Task: estimate the PBEsol result for zinc-blende BP in F-43m.
Answer: D_calc 3.004 g cm⁻³, mean nearest-neighbour distance 1.958 Å, a-axis length 4.521 Å and mean distance d_avg of the 4 nearest atoms from the B site 1.958 Å
As measured, it has a density of 2.971 g/cm³ and a = 4.538 Å (zincblende, 298 K).

Q: What does SevenNet-0 (machine-learned potential) give for Zn4MnS5 in No. 186?
A: The average volume per atom is 21 A^3/atom.

Q: What does HSE06@PBE give for Ba2HfZrO6 in P4/mmm?
A: The theoretical band gap is 5.2 eV.

Q: What does LAK give for perovskite MgGeO3 ((001)-plane biaxial strain: +1%)?
A: The theoretical Eg^dir is 3.905 eV.
In experiments on unstrained MgGeO3 (Pbca), the optical gap is 5.68 eV (polycrystal, 295 K, diffuse reflectance).

Q: What does PET-OMat-S (machine-learned potential) give for Cu7Ag2Pt3 in No. 115?
A: The arithmetic mean of the Voigt and Reuss shear moduli is 48.47 GPa, the VRH Young's modulus is 131.7 GPa, the stiffness matrix element C11 is 187.2 GPa, the stiffness matrix element C12 is 145.9 GPa, the stiffness matrix element C13 is 133.1 GPa and the stiffness matrix element C33 is 203.1 GPa.

Task: estimate the PBE result for TiSiO4 in No. 65.
Answer: maximum first-shell Ti–neighbour separation r_max 2.020 Å

Task: estimate the PBEsol result for a 2D form of CdTeMoO6 (uniaxial ΔL/L0 = -3% along the in-plane direction orthogonal to a shortest lattice vector).
Answer: ionisation energy 8.0 eV

Task: estimate the HSE06 result for a 2D form of PbO.
Answer: theoretical Eg^dir 3.347 eV

Task: estimate the PBEsol result for Zr2SrBaO6 in No. 123.
Answer: theoretical band gap 3.2 eV

Q: What does r2SCAN give for CrN in I4/mmm (+2.4% biaxial strain in the (001) plane) (remark: doubtful)?
A: The density of electronic states g(E) within roughly 0.4 eV on either side of the Fermi level is 0.133 states/eV per atom.

Task: estimate the PBE result for Ge5Si9 in No. 5 ((001)-plane biaxial strain: -0.8%).
Answer: harmonic mean of the directional hole effective masses 0.175 m_0, strain energy Es 1.479 meV per atom and average in-plane stress (tensile positive) -1.378 GPa

Q: What does SevenNet-0 (machine-learned potential) give for Ti2Ru4IrAl3 in P4mm?
A: The arithmetic mean of the Voigt and Reuss shear moduli is 64.44 GPa, the VRH Young's modulus is 175.2 GPa, the stiffness matrix element C11 is 287.8 GPa, the stiffness matrix element C12 is 167.6 GPa, the stiffness matrix element C13 is 167.9 GPa and the stiffness matrix element C33 is 289.2 GPa.

Task: estimate the r2SCAN result for NbHfC2 in No. 166.
Answer: D_calc 10.38 g cm⁻³, mean nearest-neighbour distance 2.271 Å, a-axis length 3.223 Å, lattice parameter c 31.52 Å and mean distance d_avg of the 6 nearest atoms from the Hf site 2.297 Å

Q: What does PBE give for AlSi2O6 in No. 21 (under biaxial strain of -3% in the (001) plane, other dimensions fixed)?
A: The density of electronic states g(E) within roughly 0.2 eV on either side of the Fermi level is 0.677 states/eV per atom.

Task: estimate the LDA result for VTi2CN2 in No. 12 ((100)-plane biaxial strain: -1%).
Answer: density of electronic states g(E) within roughly 0.4 eV on either side of the Fermi level 0.418 states/eV per atom, strain energy Es 3.558 meV per atom and average in-plane stress (tensile positive) -6.454 GPa

Q: What does MACE-MPA-0 (machine-learned potential) give for L12 ScPd3 in Pm-3m?
A: The lowest zone-centre optic mode frequency (negative when imaginary) is 124.2 cm-1.

Q: What does PET-OMat-S (machine-learned potential) give for Co4NbTa in No. 187 ((0001)-plane biaxial strain: +0.8%)?
A: The average volume per atom is 13 A^3/atom.

Task: estimate the PET-MAD-S 1.6+D3(BJ) (machine-learned potential) result for Be3CS in No. 156 ((0001)-plane biaxial strain: -2.4%) (remark: doubtful: it relaxed to a cell whose proportions differ from the given one's by over 8%).
Answer: strain energy Es 15.47 meV per atom and average in-plane stress (tensile positive) -9.539 GPa

Q: What does SCAN give for SnCdZn2O4 in Pm (remark: doubtful: it includes the strain energy of another functional's geometry)?
A: The formation energy per atom is -1.4 eV per atom.

Q: What does PBE give for B2 RuV ((001)-plane biaxial strain: +2%)?
A: The average volume per atom is 14 A^3/atom.
Experiment gives unstrained RuV (Pm-3m) a volume of 13.50 Å³/atom (diffraction).

Q: What does PBEsol give for Pb3C2Ge in P3m1 (at 2 GPa)?
A: The density of electronic states g(E) within roughly 0.4 eV on either side of the Fermi level is 0.241 states/eV per atom.

Task: estimate the PBEsol result for Al2InAs2Sb in No. 8.
Answer: formation energy per atom -0.2 eV per atom

Q: What does optB86b-vdW give for diamond-cubic Ge in No. 227?
A: The Poisson's ratio (Hill) is 0.221, the empirical-model Hv is 6.291 GPa, the polycrystalline longitudinal elastic wave velocity vl is 4.806 km/s, the polycrystalline transverse sound velocity is 2.876 km/s and the Debye temperature from elastic constants is 328.7 K.
Measurements on it find a Poisson's ratio of 0.278 (close to -s12/s11, cube-axis value), a microindentation hardness of 7.8 GPa, a longitudinal speed of sound of 5.5 km/s (single crystal), a transverse speed of sound of 3.2 km/s (cubic) and a Debye temperature of 374 K.

Task: estimate the PW91 result for Si3GeSn2 in Imm2 (+1.5% biaxial strain in the (001) plane, other dimensions held).
Answer: theoretical Eg^dir 0.277 eV

Task: estimate the r²SCAN+rVV10 result for In3Zr in No. 221 (remark: doubtful).
Answer: average Fermi velocity 6.668 10⁵ m/s

Q: What does PBE give for YRbS2 in No. 166 (under biaxial strain of +2% in the (11-20) plane, other dimensions fixed)?
A: The mean nearest-neighbour distance is 2.943 Å, the shortest S–neighbor distance in the first coordination shell is 2.791 Å and the maximum first-shell S–neighbour separation r_max is 2.816 Å.

Q: What does SCAN give for Ni3Pd2 in No. 166?
A: The density of electronic states g(E) within roughly 0.2 eV on either side of the Fermi level is 0.833 states/eV per atom, the spin polarization near the Fermi level is -65.71 % and the maximum site-projected spin moment is 1.140 μ_B.

Task: estimate the LDA result for a sheet of NaBiCl4 (+1% biaxial strain in its plane).
Answer: ionisation energy 7.7 eV

Q: What does optB88-vdW give for PVSe4 in No. 187?
A: The magnetization M is 0.2 Bohr magnetons per atom.

Task: estimate the GW (G0W0@PBE) result for lonsdaleite (C) ((0001)-plane biaxial strain: +1.6%).
Answer: theoretical band gap 4.7 eV
Measurements on unstrained C (diamond, Fd-3m) find a band gap of 5.5 eV (bulk).

Task: estimate the HSE06 result for AlGaN2 in No. 156.
Answer: theoretical band gap 4.2 eV

Q: What does r2SCAN give for AuO2 in No. 136?
A: The average volume per atom is 12 A^3/atom.